DFT results

Formula	Space group	Theory	Result	observed
sodium hydrogen fluoride	R-3m, rhombohedral	HSE06 hybrid DFT	formation energy -2.33 eV atom⁻¹	formation enthalpy = -920.5 kJ/mol, or -2.385 eV/atom (298.15 K, evaluated thermochemical table)
LiZnAl3P4	P-43m, cubic	DD-RSH-CAM with spin-orbit coupling	theoretical bandgap difference (lowest direct − fundamental, DD-RSH-CAM) 0.00 eV	-
Ca2HfTiO6	R3, rhombohedral	r2SCANh	formation energy -3.52 eV atom⁻¹	-
BaGaSnH	P3m1, trigonal	HSE06 hybrid DFT	theoretical smallest direct band-gap energy E_g,dir 0.81 eV	-
CrCl2	Pnnm	r2SCAN+rVV10	average volume per atom 22.1 Å^3/atom	volume = 22.88 Å³/atom (diffraction)
zinc molybdenum oxide	P3121, trigonal	HSE06 hybrid DFT	theoretical bandgap energy 5.56 eV	ZnMoO4 (wolframite, P2/c): band gap = 3.22 eV
GdRuSi2	P21/m, monoclinic	r2SCAN meta-GGA	magnetic moment 0.00 μB per atom	-
CoIr5	P4/nmm	r2SCAN meta-GGA	largest atomic magnetic moment 2.10 μ_B; saturation magnetisation μ_0M_s 0.00 T; magnitude of the spin polarisation of the Fermi-level density of states 0.0 %; FM stabilisation energy against the most favourable competing order -14 meV per magnetic atom	-
SrMnSbAs	I4/mmm, tetragonal	r2SCAN meta-GGA	largest atomic magnetic moment 4.01 μ_B; saturation magnetisation μ_0M_s 0.00 T; magnitude of the spin polarisation of the Fermi-level density of states 0.0 %; FM stabilisation energy against the most favourable competing order -395.2 meV per magnetic atom	-
CaLaF5	I41md, tetragonal	r2SCAN meta-GGA	average volume per atom 13.0 Å^3/atom	-
Ag2La2Ti3O10	I4/mmm, tetragonal	r2SCAN meta-GGA	theoretical bandgap energy 2.17 eV	-
BP4S3Br3	P21/m, monoclinic	r2SCAN+D4	average volume per atom 25.6 Å^3/atom	-